Simulation summary

Within PW91, wurtzite BN is found to have a volume of 5.9 Å³/atom. When BN (F-43m) is measured, the volume is 5.91 Å³/atom (diffraction).

HfTa2NbN4 (P-6m2) (P-6m2 order with 40% unlike pairs) was studied in PBEsol, where its volume equals 10.6 Å³/atom.

Within PET-OMat-S (machine-learned potential), RuV2NbO8 (No. 8) is found to have a volume of 12.8 Å³/atom.

In3PAsSb (Cm) (-3.6% biaxial strain in the (001) plane) was studied in PBE, where its volume equals 29.4 Å³/atom.

Within PET-OMAD-S (machine-learned potential), ZnTeO4 (No. 216) is found to have a volume of 27.1 Å³/atom.

orthorhombic SrZrO3 (No. 62) was studied in MACE-MPA-0 (machine-learned potential), where its volume equals 14.4 Å³/atom. Experiment gives it a volume of 13.79 Å³/atom (diffraction).

Within r2SCAN+D3(BJ), TaMo3S8 (No. 25) (-0.8% uniaxial strain along [001]) is found to have a volume of 18.1 Å³/atom.

NbN (No. 109) was studied in PET-MAD-S 1.6 (machine-learned potential), where its volume equals 10.9 Å³/atom. In experiments on NbN (Fm-3m), the volume is 10.52 Å³/atom (diffraction).

NaCuSe (No. 129) was studied in PBEsol, where its volume equals 18.4 Å³/atom. Experimentally, NaCuSe (P4/nmm) has a volume of 19.11 Å³/atom (diffraction).

In2PAs (No. 156) was studied in LDA, where its volume equals 25.9 Å³/atom.

rock-salt NiO (+0.8% biaxial strain in the (110) plane) was studied in rigid-ion Morse (force field) (remark: not the ground state), where its volume equals 9.3 Å³/atom. As measured, unstrained NiO (Fm-3m) has a volume of 9.12 Å³/atom (diffraction).

ReSnS2Te2 (No. 44) (+1% biaxial strain in the (100) plane) was studied in PBEsol, where its volume equals 27.7 Å³/atom.

rock-salt BaS (No. 225) was studied in PBE, where its volume equals 33.4 Å³/atom. When it is measured, the volume is 32.58 Å³/atom (diffraction).

Within PET-OMat-S (machine-learned potential), GeSi5 (No. 157) is found to have a volume of 20.9 Å³/atom.

3R-MoSSe was studied in optB88-vdW, where its volume equals 19.9 Å³/atom.

Within PET-MAD-S 1.6 (machine-learned potential), Ti4C3Si (P63/mmc) is found to have a volume of 11.6 Å³/atom.

Within r2SCAN, TaNbN2 (No. 6) (-1% uniaxial strain along [100]) is found to have a volume of 11.4 Å³/atom.

Cd4SeSTe2 (No. 6) (-2.4% biaxial strain in the (001) plane) was studied in r2SCAN, where its volume equals 30.4 Å³/atom.

cubic perovskite PbMoO3 was studied in PBE, where its volume equals 13.0 Å³/atom.

Within LDA, RuCo2PtAl4 (No. 65) (-1% biaxial strain in the (001) plane) is found to have a volume of 12.1 Å³/atom.

ZrTaCSi (No. 160) (at 3 GPa) was studied in PBEsol, where its volume equals 14.5 Å³/atom.

Within AM05, Sr2MgWO6 (Fm-3m) (+3.6% biaxial strain in the (001) plane) is found to have a volume of 13.0 Å³/atom.

Within PBE, Pb2LaNbO6 (No. 25) (-1% uniaxial strain along [001]) is found to have a volume of 18.2 Å³/atom.

cubic CaTiO3 (Pm-3m) (at 3 GPa) was studied in rigid-ion Morse (force field), where its volume equals 11.2 Å³/atom. Measurements on CaTiO3 (Pnma) at ambient pressure find a volume of 11.18 Å³/atom (diffraction).

InAlZnO4 (No. 160) (+1% biaxial strain in the (0001) plane) was studied in PBE, where its volume equals 11.8 Å³/atom.

Mn3Si (No. 221) was studied in PET-OMat-S (machine-learned potential), where its volume equals 11.7 Å³/atom. Experimentally, Mn3Si (Fm-3m) has a volume of 11.67 Å³/atom (diffraction).

Within PET-OMAD-S (machine-learned potential), α-quartz SiO2 (P3221) (+1.5% uniaxial strain along [1-100]) is found to have a volume of 13.0 Å³/atom. Experiment gives unstrained SiO2 (P3121) a volume of 12.58 Å³/atom (diffraction).

Na2Pt (P63/mmc) was studied in PBEsol, where its volume equals 20.7 Å³/atom.

Zr10AlSi6Sn (No. 162) was studied in vdW-DF-cx, where its volume equals 18.7 Å³/atom.

Fe7Pt8Ni (No. 65) was studied in PBEsol, where its volume equals 13.3 Å³/atom.

Within PBEsol, Hf4S5TeSe2 (No. 8) is found to have a volume of 23.7 Å³/atom.

Within PBE, ZnAl2 (No. 140) is found to have a volume of 16.6 Å³/atom.